Formula & Space group & System & observed & Functional & Remark & Result \\
\hline
orthorhombic silver thioarsenate & Pmn2$_1$, orthorhombic & (100) facet, t$_{film}$ = 15.5 Å & - & r2SCAN+D3(BJ)-ATM & - & CBM depth below vacuum 4.58 eV \\
tetragonal Mn$_3$B$_2$ & P4/mbm, tetragonal & (101) facet, t$_{film}$ = 7.7 Å & - & HISS & doubtful & vacuum work function 4.10 eV \\
lanthanum oxybromide & - & (101) thin film, approximately 14 Å thick & - & r²SCAN & - & VBM depth below vacuum 4.53 eV \\
tetragonal CrCo$_2$GaC & P4/mmm, tetragonal & point defect V$_{\mathrm{Ga}}$ (q = 0), 30-atom simulation cell & - & PBEsol+DMFT & - & max. long-lived d moment (PM state) 2.004 μB; largest equal-time local magnetic moment of any d shell 2.673 μB \\
rhombohedral LaAu$_4$AgGa$_2$ & R$\bar{3}$m, rhombohedral & point defect Ga$_{\mathrm{Ag}}$ (q = 0), 32-atom supercell, referenced to the pure elements & - & SOGGA11 & doubtful: it includes the strain energy of another functional's geometry & defect formation energy -0.41 eV \\
orthorhombic barium zincate & Pna2$_1$, orthorhombic & (010) facet, t$_{film}$ = 11.0 Å & - & HSE & - & VBM depth below vacuum 4.51 eV \\
orthorhombic Ti$_3$IrO & Cmcm, orthorhombic & - & - & HSE & - & calculated E$_{gap}$ 0.00 eV \\
tetragonal K$_2$CoSnO$_4$ & I$\bar{4}$, tetragonal & point defect V$_{\mathrm{Sn}}$ (q = 0), 32-atom simulation cell & - & TPSSh & - & calculated largest E$_g$ near the Fermi energy 2.004 eV; calculated energy of the lowest unoccupied state relative to the highest occupied state 2.004 eV; net magnetic moment of the simulation cell (spin only) 16 μB; maximum atom-resolved spin moment 2.870 μB \\
h-TiAl$_2$ & - & point defect Zr$_{\mathrm{Ti}}$, 1 out of 12 & - & vdW-DF-cx & doubtful: it includes the strain energy of another functional's geometry & energy of substitution -0.12 eV \\
Ti8Si2CN3 & Cm & - & - & r²SCAN & - & atomic volume 12.2 A^3/atom \\
monoclinic KN$_2$O$_2$SF$_5$ & P2$_1$/m, monoclinic & point defect Cl$_{\mathrm{S}}$, 1 out of 4 & - & r2SCAN+rVV10 & - & net magnetic moment of the simulation cell (spin only) 1 μB; maximum atom-resolved spin moment 0.382 μB \\
Zr4Au4Al3Ga & P-43m & - & - & GGA-PBEsol & - & polycrystalline longitudinal sound velocity 4.790 km s⁻¹; transverse wave speed c$_T$ in a polycrystalline solid 2.517 km s⁻¹; Θ$_D$ (elastic) 307.1 K \\
tetragonal Zr$_5$Zn$_4$Ga & P4/mmm, tetragonal & (110) facet, t$_{film}$ = 8.7 Å & - & SG4 & - & vacuum work function 3.76 eV \\
Sr6AgCu & P-31c & Cd substituting for Ag, 1 in 4 & - & PET-OMAD-S (machine-learned potential) & - & energy of substitution 0.14 eV \\
tetragonal Cs$_5$AuBr$_4$ & I4/mmm, tetragonal & (110) facet, t$_{film}$ = 14.4 Å & - & r2SCAN+SOC & doubtful: it includes the strain energy of another functional's geometry & surface energy 0.10 J/m² \\
tetragonal Zn$_2$SnSe$_4$ & I$\bar{4}$2m, tetragonal & point defect Ti$_{\mathrm{Sn}}$, 1 out of 5 & - & HSE & - & calculated largest E$_g$ near the Fermi energy 2.308 eV; calculated energy of the lowest unoccupied state relative to the highest occupied state 2.308 eV \\
orthorhombic CuAsTe$_3$ & Cmc2$_1$, orthorhombic & (100) facet, t$_{film}$ = 8.5 Å & - & optPBE-vdW & doubtful: it includes the strain energy of another functional's geometry & surface energy 0.26 J/m² \\
Sn5Si7 & Pmm2 & Sb substituting for Si (site 3 of 7), 1 in 14 & - & r²SCAN & - & length of lattice vector a 4.219 angstrom; b 4.226 angstrom; length of lattice vector c 17.79 angstrom; average distance from the impurity site to the 4 nearest atoms 2.731 angstrom; relative change in volume per atom 2.539 % \\
tetragonal diplatinum silicide & I4/mmm, tetragonal & point defect Re$_{\mathrm{Si}}$, 1 out of 8 & - & HSE & doubtful: it includes the strain energy of another functional's geometry & energy of substitution 4.65 eV \\
monoclinic Zr$_2$Nb$_9$ & C2/m, monoclinic & - & - & r2SCAN-L & - & N(E) within ~0.4 eV of E$_F$ 1.358 states/eV per atom \\
Co2WSi2 & I4/mmm & (100) surface, 5.3 Å film & - & GGA-PBEsol & - & N(E) within ~0.2 eV of E$_F$ 0.964 states/eV per atom \\
monoclinic Rb$_2$P$_2$MnS$_6$ & P2$_1$/c, monoclinic & - & - & GGA-PBEsol & - & magnetization M 0.45 μB per atom \\
NbS & P3m1 & Bi substituting for Nb, 1 in 18 & - & PET-OMAD-S (machine-learned potential) & - & energy of substitution 4.09 eV \\
In4NAs3 & P-4m2 & Si substituting for N, 1 in 4 & - & r²SCAN & - & length of lattice vector a 4.204 angstrom; length of lattice vector c 11.58 angstrom; average distance from the impurity site to the 4 nearest atoms 2.621 angstrom; relative change in volume per atom 3.865 % \\
cubic HfVF$_6$ & Fm$\bar{3}$m, cubic & - & a = 8.042 Å (diffraction) & HSE & - & length of lattice vector a 8.159 angstrom \\
tetragonal Mg$_4$AgIn$_5$ & P4/mmm, tetragonal & point defect V$_{\mathrm{In}}$ (q = 0) (site 3 of 3), 40-atom simulation cell & - & r²SCAN & - & N(E) within ~0.4 eV of E$_F$ 0.372 states/eV per atom \\
Y6Sb5Se & C2/m & - & - & r²SCAN & - & length of lattice vector a 7.533 angstrom; b 13.02 angstrom; length of lattice vector c 7.518 angstrom \\
trigonal Sn$_4$AsTe$_7$ & P$\bar{3}$m1, trigonal & point defect P$_{\mathrm{Te}}$ (site 4 of 4), 1 out of 21 & - & r²SCAN & - & N(E) within ~0.4 eV of E$_F$ 0.428 states/eV per atom \\
Ge9Si2C & P3m1 & - & - & HSE & - & N(E) within ~0.4 eV of E$_F$ 0.055 states/eV per atom \\
Rh4Ni & I4/mmm & (101) surface, 7.9 Å film & - & HSE12s & doubtful: it includes the strain energy of another functional's geometry & surface energy 2.40 J/m² \\
tetragonal Au$_4$Cu$_4$Ge & I4/mmm, tetragonal & (001) facet, t$_{film}$ = 7.5 Å & - & HSE & doubtful & N(E) within ~0.2 eV of E$_F$ 0.214 states/eV per atom \\
orthorhombic ScZnCrO$_4$ & Imma, orthorhombic & point defect Sc$_{\mathrm{Zn}}$ (q = 0), 28-atom simulation cell & - & HSE & - & calculated largest E$_g$ near the Fermi energy 3.831 eV; calculated energy of the lowest unoccupied state relative to the highest occupied state 0.000 eV \\